Simulation summary

Experimentally, Bi2Te3 (R-3m) at ambient pressure has a volume of 33.87 Å³/atom (diffraction). At the DFT-PBEsol level, Bi$_{2}$Te$_{3}$ (R$\bar{3}$m) (under 1 GPa pressure) shows a volume of 32 Å³/atom.